Sn₃ZnO₄ [Pmm2, #25] ((001) plane strained biaxially by -2.25%) was studied in HSE06@PBE, where its calculated minimum direct band gap equals 2.106 eV.
LaVTe₄ [P2/m, #10] was studied in DFT-LDA, where its total magnetic moment per atom equals 0.23 μB per atom.
Within DFT (PBEsol), BeZn₃S₄ [P3m1, #156] (+2% equibiaxial strain in (112̄0), other strain components zero) is found to have an orientationally averaged effective hole mass (harmonic average) of 0.497 m_e, an E_strain of 7.781 meV/atom and a mean in-plane stress σ_∥ (positive = tensile) of 3.596 GPa.
Within PET-OMAD-S (machine-learned potential), GeHfCSn [P3m1, #156] is found to have a cell volume per atom of 19.2 Å3/atom.
Within DFT-LDA, ordered YSc₀.₅In₀.₅N₂ [P4mm, #99] is found to have a cell volume per atom of 12.9 Å3/atom.
In2NP [P-6m2] was studied in PBE+D3(BJ), where its formation energy from the elements equals 0.73 eV/atom.
niningerite (MgS) was studied in DFT (PBE) (remark: without LO-TO splitting), where its highest-frequency Γ mode without LO–TO splitting equals 226 cm-1. When it is measured, the highest zone-centre phonon is 240 cm⁻¹ (infrared spectroscopy).
Co₆PtNi [P6̄m2, #187] was studied in BLYP, where its total magnetic moment per atom equals 1.35 μB per atom.
Li₄AgInSn₂ [R3̄m, #166] was studied in PET-OMat-S (machine-learned potential), where its formation energy from the elements equals -0.32 eV/atom.
antiperovskite MgCNi₃ was studied in r2SCAN+rVV10, where its DOS within ~0.2 eV of E_F equals 0.859 states/eV per atom.
A 2D form of ZrSnS₂Se₂ (isotropic in-plane strain of -1.2%) was studied in DFT (PBE), where its mean nearest-neighbour distance equals 2.628 angstrom, its thickness between the outermost atoms equals 3.334 angstrom, its shortest Zr–neighbor distance in the first coordination shell equals 2.595 angstrom and its maximum distance from Zr to its first-shell neighbors equals 2.696 angstrom.
HfCrC2 [R-3m] was studied in DFT-LDA, where its DOS within ~0.2 eV of E_F equals 0.500 states/eV per atom, its average band velocity magnitude at E_F equals 2.570 10⁵ m/s and its maximum spin magnetic moment on a single atom equals 0.000 μ_B.
scheelite-type NaO₄I was studied in revPBE (remark: doubtful: it includes the strain energy of another functional's geometry), where its formation energy from the elements equals -0.37 eV/atom. When it is measured, the formation enthalpy is -429.3 kJ/mol (298.15 K).
Within DFT (PBE), LiCaInF6 [P-31c] is found to have an incompressibility of 55 GPa.
A-type Lu₂O₃ was studied in r2SCAN meta-GGA, where its calculated energy gap equals 4.52 eV. When Lu2O3 (Ia-3) is measured, the band gap is 5.5 eV (optical edge).
Within DFT (PBE), CuBiH₄ [Cmmm, #65] (under 2 GPa) is found to have a DOS at E_F of 0.199 states/eV per atom.